Computed values

We ran HSE on half-Heusler TiNiSn and found that its aggregate shear modulus is 77.0 GPa, its E (polycrystalline average) is 195 GPa, its orientation-averaged Poisson's ratio is 0.269, its C11 is 248 GPa, its C12 is 88.0 GPa and its C13 is 88.0 GPa. When it is measured, the shear modulus is 67.5 GPa (half-Heusler, isotropic polycrystal, printed as c44, RUS), the Young's modulus is 171.6 GPa and the Poisson's ratio is 0.271 (half-Heusler, polycrystal, RUS). We ran r²SCAN on Mn3Si (Fm-3m) and found that its cohesive energy (E_c) is 3.79 eV atom⁻¹. When Zn3In2S6 (No. 156) is calculated with vdW-DF3-opt2, the average volume per atom is 21.6 Å³ per atom. In the lab, it shows a volume of 22.29 Å³/atom (diffraction). We ran B3LYP on SrAl2O4 (No. 4) and found that its calculated E_g is 6.16 eV. In experiments on it, the band gap is 6.5 eV. When beta-Bi2Mo2O9 is calculated with revTPSS, the a-axis length is 11.879 Å, the b is 10.860 Å, the unit-cell edge length c is 16.827 Å and the ∠(a, c) is 134.51 °. We ran r²SCAN0 on Rh2Si (Pnma) and found that its net spin moment is 0.18 μ_B/atom. We ran r²SCAN0 on antifluorite Na2Se and found that its enthalpy of formation is -1.32 eV atom⁻¹. Experiment gives it a formation enthalpy of -343 kJ/mol (cubic, 298 K). We ran GGA-PBE on PtSe2 (No. 164) (remark: it relaxed far from the starting structure; the highest polar mode's) and found that its frequency of the q = 0 transverse optical mode is 222 cm^-1. When spinel Fe2GeO4 (geometry optimized at the r²SCAN+U level) is calculated with PBE0, the calculated E_g is 2.89 eV. As measured, it has an optical gap of 2.3 eV (spinel, single crystal, approximate, optical absorption edge). We ran PBE0 on Mo2N (I41/amd) and found that its net spin moment is 0.00 μ_B/atom. When RbCuZrS3 (No. 63) is calculated with BLYP, the calculated E_g (direct) is 0.70 eV. In the lab, it shows a band gap of 1.44 eV (diffuse reflectance). We ran rVV10 on Sc5Pb3 (No. 193) and found that its average volume per atom is 24.8 Å³ per atom. When it is measured, the volume is 23.90 Å³/atom (diffraction). We ran HSE on WAl4 (Cm) and found that its a-axis length is 5.238 Å, its b is 17.730 Å, its unit-cell edge length c is 5.214 Å and its ∠(a, c) is 99.95 °. When Sc5Si3 (No. 193) is calculated with r²SCAN, the a-axis length is 7.886 Å and the unit-cell edge length c is 5.835 Å. Measurements on it find a = 7.861, c = 5.812 Å (cell quoted from ICSD entry 23932). We ran GGA-PBEsol on orthorhombic SiSe2 and found that its average volume per atom is 28.6 Å³ per atom. Experiment gives it a volume of 28.25 Å³/atom (diffraction). When CaV2O6 (No. 12) is calculated with vdW-DF3-opt2, the calculated E_g is 2.74 eV.